DFT results

Calculations on cubic AuCdSb (F-43m, No. 216) with PW91 yield a calculated electronic band gap of 0.0 eV.

Calculations on hexagonal Zn₂SeS (P6₃mc, No. 186) (P3m1 atomic arrangement with 50% mixed pairs) with HSE06@PBE yield a calculated electronic band gap of 2.6 eV.

Calculations on a two-dimensional (2D) nanosheet of Re₃Te₂Se₂Br (+0.5% in-plane biaxial strain) with HSE06@PBE yield a calculated electronic band gap of 1.6 eV.

Calculations on tetragonal LiZnPO₄ (lithium zinc phosphate) (I-4, No. 82) (-1% axial strain in the [001] direction) with HSE06@PBE yield a calculated electronic band gap of 6.2 eV.

With LAK, we obtain for trigonal LiYSeTe (P3m1, No. 156) a calculated electronic band gap of 1.5 eV.

With vdW-DF-cx, we obtain for trigonal InCu₂ (P-3m1, No. 164) a calculated electronic band gap of 0.0 eV.

Calculations on MgPbSe2 (R-3m) with LDA yield a calculated electronic band gap of 0.7 eV.

Calculations on a sheet of W3Se5S with HSE03 yield a calculated electronic band gap of 1.9 eV.

Calculations on a two-dimensional (2D) nanosheet of Mo₂S₃Se (+0.75% uniaxial strain along the shortest lattice vector) with HSE06@PBE yield a calculated electronic band gap of 2.1 eV.

With PBE+U, we obtain for tetragonal NaLaHf₂O₆ (P4/mmm, No. 123) (at the lattice parameters of NaLaTi₂O₆) a calculated electronic band gap of 3.8 eV.

With GW (G₀W₀@PBE), we obtain for YTaO4 (P-4m2) (at 4.5 GPa) a calculated electronic band gap of 3.8 eV. In experiments on YTaO4 (phase not stated) at ambient pressure, the optical gap is 5.2 eV (luminescence excitation spectrum).

With r2SCAN, we obtain for trigonal Y₂NAs (P3m1, No. 156) a calculated electronic band gap of 1.6 eV.

With PBEsol, we obtain for rhombohedral Ag₂Mg₂CO (R3m, No. 160) ((0001) biaxial strain, ε_∥ = +1.6%, ε_⊥ = 0) a calculated electronic band gap of 0.0 eV.

Calculations on rhombohedral Mg₂SnGeO₆ (R3, No. 146) with r²SCAN0 yield a calculated electronic band gap of 5.5 eV.

With r²SCAN+rVV10, we obtain for monoclinic PbCdS₂ (Cm, No. 8) (remark: doubtful: the gap is so narrow that the bands may be crossed or inverted) a calculated electronic band gap of 0.0 eV.

With PBE, we obtain for monoclinic Sr₆Ru₂ZnO₁₂ (C2/m, No. 12) ((001) biaxial strain, ε_∥ = +2.25%, ε_⊥ = 0) a calculated electronic band gap of 0.0 eV.

With PBEsol, we obtain for Cs2PbGeCl6 (Fm-3m) a calculated electronic band gap of 1.2 eV.

Calculations on monoclinic Sn₂Ge₂SeTe₃ (Cm, No. 8) (-3% [001] uniaxial strain, lateral dimensions fixed) with HSE06@PBE yield a calculated electronic band gap of 0.4 eV.

With GW (G₀W₀@PBE), we obtain for A-type lanthanum oxide a calculated electronic band gap of 5.4 eV. As measured, it has a band gap of 5.5 eV.

Calculations on orthorhombic BaPbTi₂O₆ (Pmm2, No. 25) (at the lattice parameters of BaPbZr₂O₆) with SCAN yield a calculated electronic band gap of 2.2 eV.

With LDA, we obtain for wurtzite cadmium sulfide a calculated electronic band gap of 0.9 eV. In experiments on it, the band gap is 2.58 eV (at 1.3 K).

Calculations on TiSi2N4 (Cc) with PBE yield a calculated electronic band gap of 1.8 eV.

With optB86b-vdW, we obtain for hexagonal MnCoGe (P6₃/mmc, No. 194) a calculated electronic band gap of 0.0 eV.

Calculations on tetragonal IrPd₂NiGe₂ (P-4m2, No. 115) (+1.6% axial strain in the [001] direction) with PBE yield a calculated electronic band gap of 0.0 eV.

Calculations on trigonal Mg₂Br₃I (P3m1, No. 156) (under 2 GPa) with GW (G₀W₀@LDA) yield a calculated electronic band gap of 4.7 eV.

With PW91, we obtain for orthorhombic InGaN₂ (Pmn2₁, No. 31) (-2% axial strain in the [010] direction) a calculated electronic band gap of 0.4 eV. Measurements on In0.5Ga0.5N (alloy, wurtzite, P63mc) find a band gap of 1.75 eV (film, 295 K, optical absorption).

With WC, we obtain for monoclinic Co₃Se₄ (tricobalt tetraselenide) (C2/m, No. 12) a calculated electronic band gap of 0.0 eV.

Calculations on Pb6SnSe7 (I4/mmm) (+1% uniaxial strain along [001]) with r2SCAN yield a calculated electronic band gap of 0.4 eV.

Calculations on a two-dimensional (2D) nanosheet of SnGeS₂ with HSE06@PBE yield a calculated electronic band gap of 1.4 eV.

Calculations on tetragonal W₃MoO₁₂ (P4mm, No. 99) with PBEsol yield a calculated electronic band gap of 0.2 eV.

Calculations on InAl2N3 (Cm) (+3% biaxial strain in the (010) plane) with PBE0@PBE yield a calculated electronic band gap of 3.0 eV.

Calculations on zinc-blende GaSb (F-43m) (+1.5% uniaxial strain along [111]) with GW (G₀W₀@PBE) yield a calculated electronic band gap of 0.9 eV. As measured, unstrained GaSb (F-43m) has a band gap of 0.67 eV.